First-principles data

Formula & Space group & Case & Method & Result & measured \\
\hline
Ti$_{5}$NbAl$_{6}$ & No. 71 & - & DFT (r2SCAN) & Ti 3d orbital occupancy per atom 3.0; DOS-weighted average of E − E$_{F}$ over occupied Ti 3d states -1.41 eV; Nb 4d orbital occupancy per atom 4.5; DOS-weighted average of E − E$_{F}$ over occupied Nb 4d states -2.01 eV; Al 3p orbital occupancy per atom 2.4; DOS-weighted average of E − E$_{F}$ over occupied Al 3p states -3.05 eV & - \\
CdGaSbTe & No. 160 & - & r2SCAN+rVV10 & Cd 4d orbital occupancy per atom 10; normalized first moment of the occupied Cd 4d projected density of states about the VBM -8.69 eV; Ga 4s orbital occupancy per atom 1.2; normalized first moment of the occupied Ga 4s projected density of states about the VBM -6.78 eV; Ga 4p orbital occupancy per atom 1.9; Sb 5s orbital occupancy per atom 1.5 & - \\
LiLa$_{2}$FeO$_{6}$ & No. 148 & - & r2SCAN+U & bulk/shear modulus ratio 1.96; compressional wave velocity 5.79 km s⁻¹; transverse sound velocity 3.19 km s⁻¹; average speed of sound 3.55 km s⁻¹; Debye temp. 472 K; minimum lattice thermal conductivity 1.3 W/m-K & - \\
CsRb$_{3}$Zn$_{2}$F$_{9}$ & No. 164 & - & DFT (r2SCAN) & μ_0M_s 0.043 T; spin polarization of the density of states at the Fermi level -100 % & - \\
RbHSeO$_{4}$ (rubidium hydrogen selenate) & No. 19 & - & DFT (r2SCAN) & electron mass parallel to the a-axis 0.61 m0; m$_{e}$* along c 0.68 m0; effective mass of electrons along the crystallographic b axis 0.68 m0 & - \\
Ba3Si4As6 & P21/m & - & r2SCAN+rVV10 & avg. Bader vol. (Ba) 27.4 Å^3; avg. Bader vol. (Si) 15.4 Å^3; avg. Bader vol. (As) 32.6 Å^3 & - \\
CaNiCuSi$_{2}$ & No. 119 & - & DFT (r2SCAN) & volume per atom 15.6 Å3/atom & - \\
LaMg$_{4}$Pd$_{2}$ & No. 136 & - & DFT (r2SCAN) & reflectivity (450 nm) 57 %; reflectivity (550 nm) 64 %; reflectivity (633 nm) 64 %; reflectivity (650 nm) 65 % & - \\
Sn$_{2}$P$_{3}$O$_{10}$ & No. 11 & - & DFT (r2SCAN) & avg. Bader vol. (Sn) 17.3 Å^3; avg. Bader vol. (P) 2.9 Å^3; avg. Bader vol. (O) 16.1 Å^3 & - \\
Fe$_{2}$Ni$_{2}$Ga & No. 166 & - & DFT (r2SCAN) & real dielectric function ε$_{1}$(633 nm) -3.4; optical dielectric constant (imaginary part, 633 nm) 18 & - \\
AlSbSe4 & C2/m & - & r2SCAN+rVV10 & avg. Bader charge (Al) 2.23 e; avg. Bader charge (Sb) 1.26 e; avg. Bader charge (Se) -0.87 e & - \\
UBr4F & I4/m & - & r2SCAN+rVV10 & heat of formation -1.88 eV per atom & - \\
MgZr4Se8 & C2/m & - & hybrid DFT (HSE06) & computed bandgap 0.00 eV & - \\
Fe$_{2}$IrGa & No. 216 & - & DFT (r2SCAN) & bandgap calculated with spin–orbit coupling (SOC) 0.00 eV & - \\
Sc$_{8}$PSe$_{3}$S$_{3}$ & No. 166 & - & DFT (r2SCAN) & unscreened Drude plasma energy 2.64 eV; minimum Drude plasma frequency over polarization directions 1.95 eV; lowest plasmon energy 18.40 eV; LSPR quality factor −ε′/ε″ (λ = 633 nm) 0.52; solar absorptance α$_{s}$ (opaque) 47 %; light transmittance τ$_{v}$ of a 10 nm layer 55 % & - \\
PuOCl2 & Immm & - & r2SCAN+rVV10 & size of the spin moment per plutonium atom with spin-orbit interaction included 3.27 μB; net μ$_{spin}$ (SOC) 3.84 μB per formula unit & - \\
Na3B20 & Cmmm & - & DFT (r2SCAN) & volume per atom 9.5 Å3/atom & volume = 9.62 Å³/atom (diffraction) \\
Ra$_{2}$EuUO$_{6}$ & No. 14 & - & DFT (r2SCAN) & net magnetic moment μ 0.70 μ_B/atom & - \\
Hf$_{3}$NbIn$_{2}$ & No. 65 & - & DFT (r2SCAN) & density of states at the Fermi level 0.69 per eV per atom & - \\
Sr$_{2}$MnCrO$_{6}$ & No. 225 & - & r2SCAN+U & logarithmic volume derivative of the magnetic moment 0.68; bulk modulus (K) 188 GPa & - \\
Rb$_{3}$Cu$_{2}$InF$_{9}$ & No. 12 & - & r2SCAN+U & μ_0M_s 0.051 T; spin polarization of the density of states at the Fermi level -100 % & - \\
Ti$_{2}$IrTe$_{6}$ & No. 12 & 193Ir Mössbauer spectrum & r2SCAN+rVV10 & Ir Mössbauer isomer shift with respect to iridium metal -1.03 mm/s & - \\
K$_{4}$La$_{3}$CeTe$_{8}$ & No. 166 & - & r2SCAN+rVV10 & density of states effective mass for electrons 11 m0; effective conduction band density of states (300 K) 9.5e+20 cm^-3; separation between the lowest conduction band and the next one of the same spin 0.00 eV; E$_{CBM}$(opposite spin) − E$_{CBM}$ 0.12 eV; m*$_{DOS}$,h 16 m0; effective density of states in the valence band at room temperature 1.6e+21 cm^-3 & - \\
La2Pd2Sn & Immm & - & DFT (r2SCAN) & density of states at the Fermi level 0.30 per eV per atom & - \\